{"compound": "orthorhombic SeO2 (selenious anhydride)", "space_group": "P2_12_12_1, no. 19", "method": "DFT-HSE06", "calculated lowest direct band-gap energy E_dir [eV]": 4.634}
{"compound": "4Ha-tantalum(IV) selenide", "system": "-3% (0001) biaxial strain, out-of-plane dimension fixed", "method": "mBEEF", "N(E) within ~0.4 eV of E_F [states/eV per atom]": 0.616}
{"compound": "cubic Nb3W", "space_group": "Pm-3n, no. 223", "method": "optB86b-vdW", "average volume per atom [Å3/atom]": 17.7}
{"compound": "La2AsSb", "space_group": "P4/mmm", "method": "DFT-r2SCAN", "remark": "without LO-TO splitting", "highest optical phonon frequency at Γ [cm-1]": 151}
{"compound": "rhombohedral ScTl2InCl6", "space_group": "R3, no. 146", "method": "MACE-MPA-0 (machine-learned potential)", "lowest zone-center optical phonon frequency (negative if imaginary) [cm-1]": 32.21}
{"compound": "T′-La2CuO4", "space_group": "I4/mmm", "system": "+2% biaxial strain in the (001) plane", "method": "DFT-r2SCAN", "remark": "doubtful", "ρ_ph(300 K) along c [uOhm cm]": 93990}
{"compound": "Zn2Cd2SeTe3", "space_group": "Amm2", "method": "DFT-r2SCAN", "calculated E_g [eV]": 0.92}
{"compound": "cubic LiNbPtCd", "space_group": "F-43m, no. 216", "method": "DFT-PBEsol", "average volume per atom [Å3/atom]": 15.6}
{"compound": "orthorhombic TaGe2 (tantalum digermanide)", "space_group": "Fddd, no. 70", "method": "LAK", "remark": "doubtful: it includes the strain energy of another functional's geometry", "formation enthalpy [eV/atom]": -0.04}
{"compound": "NaHSe", "space_group": "P21/m", "method": "DFT-r2SCAN", "remark": "without LO-TO splitting", "highest optical phonon frequency at Γ [cm-1]": 2338}
{"compound": "zinc-blende cadmium monosulfide", "measured": "CdS (P63mc): thermal conductivity 20 W/(m K) (283 K, handbook value)", "method": "DFT-PBEsol", "average lattice thermal conductivity at 300 K [W/(m·K)]": 16.19, "mean phonon thermal conductivity κ_ph at 300 K, excluding phonon-isotope scattering [W/(m·K)]": 17.14}
{"compound": "tetragonal CaAgYZn", "space_group": "P4mm, no. 99", "method": "LAK", "mean Fermi speed [10⁵ m/s]": 4.324}
{"compound": "trigonal Mn5Hg3S8", "space_group": "P3m1, no. 156", "method": "PET-OMat-S (machine-learned potential)", "remark": "not the ground state", "lowest zone-center optical phonon frequency (negative if imaginary) [cm-1]": 16.75}
{"compound": "monoclinic Cu2Ge4SbAs5", "space_group": "Cm, no. 8", "method": "PET-OMat-S (machine-learned potential)", "average volume per atom [Å3/atom]": 23.9}
{"compound": "monoclinic In2AlPAs2", "space_group": "Cm, no. 8", "method": "PET-OMAD-S (machine-learned potential)", "average volume per atom [Å3/atom]": 25.4}
{"compound": "tetragonal SrC2 (strontium acetylide)", "space_group": "P4_2/mnm, no. 136", "measured": "SrC2 (I4/mmm): volume 19.09 Å³/atom (diffraction)", "method": "optB88-vdW", "average volume per atom [Å3/atom]": 20.6}
{"compound": "CuMn2InS4", "space_group": "I-42m", "system": "on the lattice of CuMn2InSe4", "method": "DFT-r2SCAN", "lowest zone-center optical phonon frequency (negative if imaginary) [cm-1]": 51.42}
{"compound": "hexagonal Hf4CuC2S", "space_group": "P-6m2, no. 187", "method": "MACE-MPA-0 (machine-learned potential)", "lowest zone-center optical phonon frequency (negative if imaginary) [cm-1]": 42.46}
{"compound": "SiCN2", "space_group": "Pmn21", "system": "+3% biaxial strain in the (001) plane", "method": "r2SCAN+D3(BJ)-ATM", "orientationally averaged electronic relative permittivity ε_r,∞": 5.198, "polarization-averaged long-wavelength refractive index": 2.280}
{"compound": "tetragonal Hg2SnGeP4", "space_group": "I-4, no. 82", "method": "CAM-B3LYP+SOC", "average volume per atom [Å3/atom]": 23.8}
{"compound": "tetragonal Ti4PtAg", "space_group": "P4/mmm, no. 123", "method": "DFT-PBEsol", "average volume per atom [Å3/atom]": 16.2}
{"compound": "cubic calcium ferrate(IV)", "method": "DFT-PBEsol", "lowest zone-center optical phonon frequency (negative if imaginary) [cm-1]": 115.8}
{"compound": "tetragonal Sr2MgCrO6", "space_group": "I4/m, no. 87", "method": "DFT-HSE06", "remark": "doubtful", "formation enthalpy [eV/atom]": -2.29}
{"compound": "tetragonal RhLi2Ga", "space_group": "P4/mmm, no. 123", "method": "PET-MAD-S 1.6 (machine-learned potential)", "remark": "without LO-TO splitting", "highest optical phonon frequency at Γ [cm-1]": 488}
{"compound": "rhombohedral Ga2ZnGeO6", "space_group": "R3, no. 146", "method": "DFT-r2SCAN", "average volume per atom [Å3/atom]": 9.7}
{"compound": "cubic Ca2CdH6", "space_group": "Fm-3m, no. 225", "method": "DFT-PBEsol", "G_Hill [GPa]": 33.60, "E_Hill [GPa]": 82.05, "c11 [GPa]": 89.63, "c12 [GPa]": 28.70, "c44 [GPa]": 35.87}
{"compound": "rhombohedral ZnAlSbTe", "space_group": "R3m, no. 160", "system": "+2% [1-100] uniaxial strain, lateral dimensions fixed", "method": "LC-ωPBE", "calculated lowest direct band-gap energy E_dir [eV]": 6.222}
{"compound": "rhombohedral V3FeO6", "space_group": "R3, no. 146", "method": "PET-OMat-S (machine-learned potential)", "G_Hill [GPa]": 33.25, "E_Hill [GPa]": 93.73, "ΔE_mix vs. R-3c Fe2O3 and R-3c V2O3 [meV/atom]": 7.968, "ν_H": 0.409, "polycrystalline longitudinal elastic wave velocity v_l [km s⁻¹]": 6.757, "aggregate shear-wave velocity V_S [km s⁻¹]": 2.647}
{"compound": "SrNiSi", "space_group": "P4/nmm", "method": "DFT-r2SCAN", "lowest zone-center optical phonon frequency (negative if imaginary) [cm-1]": 83.85}
{"compound": "SnGeSiO6", "space_group": "P312", "system": "-4.5% biaxial strain in the (0001) plane", "method": "optB88-vdW", "average volume per atom [Å3/atom]": 9.4}
{"compound": "rhombohedral Sr2CuO2Br", "space_group": "R-3m, no. 166", "measured": "volume 22.21 Å³/atom (diffraction)", "method": "DFT-r2SCAN", "average volume per atom [Å3/atom]": 22.3}
{"compound": "LaMn2Ge2N", "space_group": "Cmmm", "system": "+1% biaxial strain in the (001) plane", "method": "DFT-PBEsol", "N(E) within ~0.4 eV of E_F [states/eV per atom]": 0.668, "maximum phonon frequency at Γ (simulation cell) [cm-1]": 515.4, "maximum site-projected spin moment [μ_B]": 2.143, "strain-induced change in total energy [meV/atom]": 2.451, "mean in-plane stress σ_∥ (positive = tensile) [GPa]": 2.640}